## La$_{3}$Zn$_{2}$Ga (#123), under biaxial strain of -0.75% in the (100) plane
hybrid DFT (HSE06) results
mean atomic volume: 26.8 Å^3/atom

## HgZnSn$_{2}$Sb$_{4}$ (#82), at a pressure of 4.5 GPa
GAM results
mean atomic volume: 32.7 Å^3/atom

## ordered In$_{0.75}$Ga$_{0.25}$P (#215)
PET-MAD-S 1.6 (machine-learned potential) results
mean atomic volume: 24.3 Å^3/atom

## InGa$_{2}$P$_{3}$ (#119), under biaxial strain of -3% in the (001) plane
PET-OMat-S (machine-learned potential) results
mean atomic volume: 21.9 Å^3/atom

## GaBrI$_{2}$ (#2), at a pressure of 4 GPa
r2SCAN+D3(BJ) results
mean atomic volume: 31.0 Å^3/atom

## Li$_{3}$Ga (#225)
r2SCAN+D3(BJ)-ATM results
mean atomic volume: 15.4 Å^3/atom

## L12 TaRh$_{3}$, uniaxial strain ε = -3.6% along [110]
DFT (r2SCAN) results
mean atomic volume: 14.2 Å^3/atom
lab value: unstrained TaRh3 (Pm-3m): volume 14.38 Å³/atom (diffraction)

## V$_{2}$MoCr (#225), uniaxial strain ε = +1.5% along [110]
r2SCAN-L results
mean atomic volume: 13.4 Å^3/atom

## Ba$_{4}$Ge$_{3}$O$_{10}$ (#139), uniaxial strain ε = -0.75% along [110]
LC-ωPBE results
mean atomic volume: 12.8 Å^3/atom

## MgZnO2 (R-3m)
rigid-ion Morse (force field) results
mean atomic volume: 9.3 Å^3/atom

## TaSn$_{3}$S$_{5}$TeSe$_{2}$ (#6)
r2SCAN+rVV10 results
mean atomic volume: 24.9 Å^3/atom

## Ti$_{5}$In (#123)
DFT (r2SCAN) results
mean atomic volume: 17.9 Å^3/atom

## Pb$_{2}$CuS$_{3}$ (#71)
r2SCAN+SOC results
mean atomic volume: 23.0 Å^3/atom

## In5Ga2As7 (R3m)
DFT (PBEsol) results
mean atomic volume: 26.6 Å^3/atom

## TiCoSi (P-62m)
AM05 results
mean atomic volume: 12.5 Å^3/atom

## RbAgSnCl6 (P312)
DFT (PBEsol) results
mean atomic volume: 31.3 Å^3/atom